Calculated properties

[vdW-DF2] cubic SrGeS3 (Pm-3m, No. 221): density of states within about 0.2 eV of the Fermi level = 0.661 states/eV per atom, shear modulus (Hill average) = 20.47 GPa, Young's modulus (Hill average) = 53.43 GPa, elastic constant C11 = 86.64 GPa, elastic constant C12 = 25.25 GPa, elastic constant C44 = 15.52 GPa
[PET-OMAD-S (machine-learned potential)] cubic KBiN2 (Fd-3m, No. 227): volume = 27.2 Å³/atom
[r2SCAN meta-GGA] tetragonal Ta7Mo (P4/mmm, No. 123), biaxially strained by +1% in the (001) plane: volume = 17.9 Å³/atom
[MS-B86bl] Ag3AsS4 (Pmn21), +4.5% shear strain between [100] and [010]: theoretical band gap = 0.82 eV
[HISS] tetragonal Nb5Si3 (pentaniobium trisilicide) (I4/mcm, No. 140), uniaxial strain ∥ [100]: +3%, transverse dimensions constant: density of states within about 0.4 eV of the Fermi level = 0.322 states/eV per atom
[DFT (PBEsol)] tetragonal Mn4FePtNi4 (P4mm, No. 99) (remark: doubtful: a reported test of magnetic order or of stability may not show what is said of it): magnetic moment = 1.95 μB/atom
[PET-MAD-S 1.6+D3(BJ) (machine-learned potential)] trigonal MgHg5S2Te4 (P3m1, No. 156), biaxially strained by +2.4% in the (0001) plane: energy relative to the unstrained cell = 7.776 meV/atom, mean in-plane stress, positive in tension = 1.633 GPa
[r²SCAN+D4] orthorhombic SeO2 (selenious anhydride) (Pmc21, No. 26), biaxially strained by +0.75% in the (100) plane: onset of strong absorption (10 per μm) = 4.601 eV, reflectance at 589 nm = 12.08 %, refractive index at 589 nm = 2.066, extinction coefficient at 589 nm = 0.000, refractive index at 193 nm = 2.156, extinction coefficient at 193 nm = 1.235 [observed: unstrained SeO2 (P42/mbc): refractive index 1.76 (at 589 nm)]
[DFT (PBEsol)] orthorhombic TaRuSi (Pnma, No. 62), keeping the TaCoSi lattice: density of states within about 0.4 eV of the Fermi level = 0.581 states/eV per atom
[r2SCAN meta-GGA] rhombohedral SrTiH4 (R-3m, No. 166), under 4 GPa pressure (remark: without LO-TO splitting): highest zone-center phonon = 1584 cm-1
[PET-OMat-S (machine-learned potential)] Ta3Nb4Ir6 (R-3m): shear modulus (Hill average) = 117.6 GPa, Young's modulus (Hill average) = 304.7 GPa, elastic constant C11 = 430.8 GPa, elastic constant C12 = 151.2 GPa, elastic constant C13 = 155.1 GPa, elastic constant C33 = 449.6 GPa
[DFT (PBEsol)] Cs2ReF2I4 (I4/mmm): magnetic moment = 0.33 μB/atom
[PET-OMat-S (machine-learned potential)] Zr3W (Immm): bulk modulus = 100 GPa
[PET-OMat-S (machine-learned potential)] monoclinic AgSnGe2Te4 (P2/m, No. 10): volume = 27.8 Å³/atom
[DFT (PBEsol)] PtRu8 (I4/mmm) (remark: doubtful: two programs disagree under PBEsol): extinction coefficient at 589 nm = 6.108, extinction coefficient at 193 nm = 2.370
[DFT-LDA] V3NbNi2 (P4/mmm): theoretical band gap = 0.00 eV
[DFT-LDA] rhombohedral BaSnO3 (barium metastannate) (R-3m, No. 166): volume = 14.9 Å³/atom [observed: BaSnO3 (Pm-3m): volume 13.87 Å³/atom (diffraction)]
[r2SCAN meta-GGA] orthorhombic PbO2 (plumbic oxide) (Pnma, No. 62), biaxially strained by -1.5% in the (010) plane: longest distance from Pb to its first shell of neighbours = 2.324 Å, strain normal to the (010) plane = 1.240 %
[DFT (PBEsol)] CuBiW2O8 (P1): lattice constant a = 5.020 Å, lattice constant b = 6.041 Å, lattice constant c = 6.151 Å, density = 8.010 g/cm³, mean distance to the nearest neighbour = 1.878 Å, shortest distance from Bi to its first shell of neighbours = 2.336 Å [observed: a = 6.074, b = 6.083, c = 5.006 Å (crystal structure determination, on the paper's own axes)]
[SevenNet-l3i5 (machine-learned potential)] orthorhombic YIn3AlN5 (Imm2, No. 44), keeping the ScIn3AlN5 lattice: shear modulus (Hill average) = 39.86 GPa, Young's modulus (Hill average) = 110.2 GPa, Poisson's ratio (Hill average) = 0.382, longitudinal speed of sound in a polycrystal = 5.873 km/s, transverse speed of sound in a polycrystal = 2.568 km/s, elastic Debye temperature = 353.5 K
[DFT (PBEsol)] FeRh2Te4 (P-1): formation energy = -0.30 eV/atom
[rev-vdW-DF2] monoclinic ordered GeS1.5Se0.5 (Pm, No. 6): formation energy = -0.27 eV/atom
[r2SCAN meta-GGA] rhombohedral Y2ScMo9 (R-3m, No. 166): density = 7.901 g/cm³, mean distance to the nearest neighbour = 2.780 Å, lattice constant a = 5.535 Å, lattice constant c = 25.82 Å, mean distance from the Mo site to its first shell of neighbours = 2.708 Å
[PET-MAD-S 1.6+D3(BJ) (machine-learned potential)] trigonal Sn2TiS4Se2 (P3m1, No. 156): volume = 22.7 Å³/atom
[HSE06 hybrid DFT] tetragonal NaAgGa2S4 (I-42m, No. 121): volume = 22.2 Å³/atom
[HSE06+D3] rhombohedral CdSe (cadmium(II) selenide) (R-3m, No. 166): elastic constant C33 = 22.92 GPa, elastic constant C44 = 5.77 GPa, Poisson's ratio (Hill average) = 0.304 [observed: CdSe (P63mc): Poisson's ratio 0.37]
[DFT (PBEsol)] orthorhombic La2PdGa3 (Fmmm, No. 69): formation energy = -0.75 eV/atom
[r2SCAN meta-GGA] orthorhombic ordered HgMnS0.5Te1.5 (Pmmm, No. 47): formation energy = -0.29 eV/atom
[DFT-LDA] tetragonal Fe2CrCSn (P4/mmm, No. 123): density of states within about 0.2 eV of the Fermi level = 0.883 states/eV per atom, spin polarisation near the Fermi level = -32.93 %, largest spin moment on one atom = 1.496 μB
[BEEF-vdW] tetragonal UPTe (P4/nmm, No. 129): density of states within about 0.2 eV of the Fermi level = 2.118 states/eV per atom, spin polarisation near the Fermi level = 86.47 %, largest spin moment on one atom = 2.090 μB [observed: UPTe (I4/mmm): ordered moment 1.44 μB (for U, 4.2 K, neutron powder diffraction)]
[HSE06 hybrid DFT] α-niobium(IV) oxide, under 6 GPa pressure: theoretical smallest direct gap = 1.612 eV
[DFT (PBEsol)] PtCu (C2/m): formation energy = -0.12 eV/atom